Calculated properties

- Ga₇PAs₄Sb₂ in R3m, no. 160: hybrid DFT (HSE06) theoretical electronic band gap 0.44 eV
- zinc-blende GaN, pressure: 12 GPa: DFT-PBEsol (remark: without LO-TO splitting) highest-frequency Γ mode without LO–TO splitting 580 1/cm [observed: GaN (F-43m) at ambient pressure: highest zone-centre phonon 552 cm⁻¹]
- HfTi₂Cu₃ in P3̄m1, no. 164, keeping the HfTi₂Zn₃ lattice: DFT-PBEsol magnetization M 0.41 μB per atom
- AuNi2Si in I4/mcm: DFT (r2SCAN) atomic volume 12.7 Å3/atom
- Ti₂CuAl₃ in P3m1, no. 156: MS-PBEl N(E) within ~0.2 eV of EF 0.601 states/eV per atom
- YZrCu in P4/nmm, no. 129: MACE-MPA-0 (machine-learned potential) (remark: without LO-TO splitting) highest-frequency Γ mode without LO–TO splitting 177 1/cm
- MgGa₂Te₄ in P4̄2m, no. 111: DD-r2SCANH theoretical lowest direct band-gap energy E_dir 1.693 eV
- cubic CdO₂, -2.4% biaxial strain parallel to (110): hybrid DFT (HSE06) theoretical lowest direct band-gap energy E_dir 3.130 eV, E_strain 7.863 meV atom⁻¹, mean biaxial stress (tension positive) -4.195 GPa
- ordered GaP₀.₄As₀.₄Sb₀.₂ in I4̄m2, no. 119: hybrid DFT (HSE06) theoretical electronic band gap 1.31 eV
- Hf₂TaV₃N₆ in R32, no. 155: r2SCAN+SOC atomic volume 9.9 Å3/atom
- Ca₃Cd₂As₄ in C2/m, no. 12: r2SCAN+SOC N(E) within ~0.2 eV of EF 0.086 states/eV per atom
- ZnGePAs in R3m, no. 160, pressure: 1 GPa: DFT-PBEsol (remark: without LO-TO splitting) highest-frequency Γ mode without LO–TO splitting 373 1/cm
- Pb2BiNbO6 in R3: rVV10 compression modulus 79 GPa
- Ga₃BNP₃ in Cm, no. 8, keeping the Ga₃BNAs₃ lattice: DFT (r2SCAN) lowest optical phonon frequency at Γ (imaginary shown as negative) 75.41 1/cm
- BaCuGa in P4/nmm, no. 129: MACE-MPA-0 (machine-learned potential) lowest optical phonon frequency at Γ (imaginary shown as negative) -27.07 1/cm
- tetrataenite (NiFe), (110)-plane biaxial strain: +1.5%, cell clamped out of plane: EAM (force field) E_strain 10.12 meV atom⁻¹, mean biaxial stress (tension positive) 9.597 GPa
- Co4Ni in I4/m: DFT-PBEsol magnetization M 1.41 μB per atom
- Ti₂VW in Fm3̄m, no. 225: optPBE-vdW atomic volume 16.0 Å3/atom
- titanite-type CaSi2O5 in C2/c: MACE-MPA-0+D3(BJ) (machine-learned potential) formation energy per atom -3.13 eV/atom [observed: CaSi2O5 (P-1): formation enthalpy -2483 kJ/mol, or -3.217 eV per atom (by high-temperature oxide melt calorimetry)]
- BaCa3O4 in P4/mmm: hybrid DFT (HSE06) theoretical electronic band gap 3.35 eV
- ZrTaV₁₀ in C2/m, no. 12: hybrid DFT (HSE06) theoretical electronic band gap 0.00 eV
- HfZrCN in I4₁md, no. 109: hybrid DFT (HSE06) (remark: without LO-TO splitting) highest-frequency Γ mode without LO–TO splitting 600 1/cm
- CdHgZnS₃ in Imm2, no. 44: DFT-PBEsol polycrystalline shear wave velocity 1.907 km s⁻¹, Debye characteristic temperature from elastic data 224.9 K
- NbMoSe₃Te in P3m1, no. 156, -3% biaxial strain parallel to (0001): DFT (LDA) N(E) within ~0.2 eV of EF 0.557 states/eV per atom